When BeGa4S7 (C2) is calculated with DFT-r2SCAN, the G-modulus is 34 GPa and the E-modulus is 83 GPa.

When HgGe5Si2SbAs (P3m1) is calculated with DFT-r2SCAN, the magnetization M is 0.00 μB/atom.

When a (01-12)-oriented surface of yttrium niobium carbide Y₂NbC₂ (P-3m1, no. 164) is calculated with r²SCAN+rVV10, the surface energy γ is 1.26 J/m2.

We ran HSE06+D3 on the barium cadmium arsenide BaCd₂As₂ (I4/mmm, no. 139) and found that its calculated E_gap is 0.21 eV. Experimentally, BaCd2As2 (P-3m1) has a band gap of 0.73 eV (powder, photoluminescence).

When the vanadium nickel boride V₄NiB₄ (Immm, no. 71) is calculated with DFT-PBEsol, the atomic volume is 9.1 Å^3/atom.

We ran DFT-r2SCAN on a (100)-oriented surface of scandium tungsten carbide ScWC (F-43m, no. 216) and found that its surface energy γ is 1.67 J/m2.

We ran DFT-HSE06 on HfB2O5 (P21/c) and found that its calculated direct band gap is 6.41 eV.

We ran r²SCAN+rVV10 on the cesium indium antimonide CsInSb₄ (Fdd2, no. 43) and found that its K0 is 29 GPa.